DFT results

* hexagonal EuTe (europium(II) telluride) in P6$_{3}$/mmc: r2SCAN+D3 magnetization M 3.50 μB per atom
* CaAgP in P-62m: r2SCAN mass per unit volume 4.98 g/cm³, formation energy ΔE$_{cp}$ relative to the most competing phases -21 meV atom⁻¹, cohesion energy 3.66 eV/atom
* hexagonal NdPt$_{2}$Pb in P6$_{3}$/mmc: r2SCAN heat of formation -0.83 eV/atom
* orthorhombic Co$_{4}$Pt in Pnma: PBE site magnetic moment (max.) 1.81 Bohr magnetons, magnetic polarization J 1.42 T, absolute DOS spin polarization at E$_{F}$ 72 %, FM stabilisation energy against the most favourable competing order 69 meV per magnetic atom
* tetragonal ordered Hg$_{0.5}$Zn$_{0.5}$O in I$\bar{4}$m2: HSE06 calculated electronic band gap 2.40 eV
* Rb2TaNbO6 in P4mm: r2SCAN calculated electronic band gap 2.42 eV
* orthorhombic EuPtSb in Pnma: r2SCAN mass per unit volume 11.10 g/cm³, formation energy ΔE$_{cp}$ relative to the most competing phases -109 meV atom⁻¹, cohesion energy 4.60 eV/atom, N(E$_{F}$) 0.73 per eV per atom
* tetragonal Co$_{2}$U$_{5}$Ge$_{2}$N$_{8}$ in I4/mmm: PBE mass per unit volume 11.30 g/cm³, cohesion energy 6.45 eV/atom, N(E$_{F}$) 0.91 per eV per atom
* LiAgAl2S4 in Pc: r2SCAN+rVV10 volume 20.3 Å3/atom
* 2H-tungsten sulfoselenide: r2SCANh volume 20.2 Å3/atom
* hexagonal K$_{2}$PtC$_{2}$ in P6$_{3}$/mmc: r2SCAN bulk modulus 45 GPa
* orthorhombic WReB in Ima2: r2SCAN calculated electronic band gap 0.00 eV
* tetragonal bismuth oxide iodide: an optimally tuned hybrid (PBE-based, with a spin-orbit correction) calculated lowest direct band gap minus fundamental band gap from the optimally tuned hybrid 0.08 eV
* orthorhombic V$_{2}$O$_{3}$(OH) in Pmc2$_{1}$: r2SCAN+U+rVV10 magnetization M 0.43 μB per atom
* rhombohedral Sr$_{2}$ThHfO$_{6}$ in R3: PBE0 calculated electronic band gap 6.40 eV
* tetragonal Eu$_{4}$MnS$_{5}$ in I4: PBE mass per unit volume 5.77 g/cm³, formation energy ΔE$_{cp}$ relative to the most competing phases 61 meV atom⁻¹, cohesion energy 4.50 eV/atom, N(E$_{F}$) 0.39 per eV per atom
* Li4SnTeI4 in P4/nmm, no spin: r2SCAN+rVV10 volume 28.4 Å3/atom
* monoclinic Li$_{2}$FeGaO$_{4}$ in P2/m: r2SCAN+U heat of formation -2.08 eV/atom
* cubic cesium lead tribromide in Pm$\bar{3}$m: HSEsol magnetization M 0.00 μB per atom
* orthorhombic Li$_{8}$GdCu in Pmma: r2SCAN volume 21.2 Å3/atom
* Rb3CrCl5 in C2/c: r2SCAN+U calculated electronic band gap 2.45 eV
* cubic MgTi$_{2}$Tc in Fm$\bar{3}$m: r2SCAN heat of formation -0.15 eV/atom
* Heusler MgNi$_{2}$Sb, compare: mixture: RPBE against the same mixture RPBE energy relative to the mixture of competing phases 82 meV atom⁻¹
* orthorhombic FeCl$_{3}$ (iron(III) chloride) in Imm2: r2SCAN+U volume 28.6 Å3/atom; vs experimental value: FeCl3 (R-3): volume = 23.04 Å³/atom (diffraction)
* monoclinic BaMgTiO$_{4}$ in Cc: PBE volume 17.0 Å3/atom
* tetragonal ZrCo$_{4}$Ge$_{2}$ in P4$_{2}$/mnm: r2SCAN volume 13.4 Å3/atom
* triclinic Li$_{2}$Mg(CO$_{3}$)$_{2}$ in P$\bar{1}$, pair: Li Mg: a learned potential, in random cells that it relaxed and DFT didn't MLIP ordering energy 62 meV atom⁻¹
* YSc2B6 in P6/mmm: r2SCAN heat of formation -0.80 eV/atom
* tetragonal Cs$_{2}$MgI$_{2}$Br$_{2}$ in I4/mmm: r2SCAN+rVV10 magnetization M 0.00 μB per atom
* monoclinic LiBeN in P2$_{1}$/c: HSE06 calculated electronic band gap 3.92 eV
* cubic Rb$_{2}$CaFe(CN)$_{6}$ in Fm$\bar{3}$m: r2SCAN mass per unit volume 2.19 g/cm³, formation energy ΔE$_{cp}$ relative to the most competing phases 41 meV atom⁻¹, cohesion energy 5.58 eV/atom
* hexagonal Li$_{2}$Fe$_{3}$Ni$_{9}$BP$_{6}$ in P$\bar{6}$, double counting: fixed, kelvin: 600: PBEsol+DMFT at 600 K with a fixed double counting percentage of magnetic-ion-derived states at the poorer edge of the DMFT gap E$_{g}$, reported as 0 if E$_{g}$ is zero or set by a wide band 0.0 %